Computed values

CsO in Immm, no. 71
functional: DFT (LDA)
atomic volume: 23.6 Å³ per atom
measured: volume 26.11 Å³/atom (diffraction)

kappa-Al₂O₃, biaxial ε_∥ = +2%, (001) plane
functional: PET-OMat-S+D3(BJ) (machine-learned potential)
atomic volume: 9.3 Å³ per atom
measured: unstrained Al2O3 (Pna21): volume 9.03 Å³/atom (diffraction)

Mg2Pb in Fm-3m
functional: DFT-PBEsol
atomic volume: 26.6 Å³ per atom
measured: volume 26.62 Å³/atom (diffraction)

Li in Fm3̄m, no. 225, biaxial ε_∥ = +3%, (111) plane
functional: DFT-PBEsol
atomic volume: 21.1 Å³ per atom
measured: unstrained Li (Fm-3m): volume 21.35 Å³/atom (diffraction)

Cu₆InSn in P4/mmm, no. 123, biaxial ε_∥ = +1%, (001) plane
functional: PW91
atomic volume: 14.7 Å³ per atom

GaAl₄As₅ in Cm, no. 8, uniaxial strain ε = -1% along [001]
functional: PET-MAD-S 1.6+D3(BJ) (machine-learned potential)
atomic volume: 22.4 Å³ per atom

MnMg in Pm3̄m, no. 221
functional: DFT-PBEsol
remark: not the ground state; doubtful
atomic volume: 16.1 Å³ per atom

NaMn₂Si₃O₉ in P1̄, no. 2
functional: PBE+U
atomic volume: 11.8 Å³ per atom